DFT results

revPBE+D3 gives 8H hexagonal perovskite LiBa4Ta3O12 a formation energy of -2.96 eV/atom.
optB86b-vdW gives AgPd(IO3)3 (P-1, No. 2) a cell volume per atom of 15.3 Å3/atom. Experimentally, AgPd(IO3)3 (P-1) has a volume of 15.61 Å³/atom (173 K, diffraction).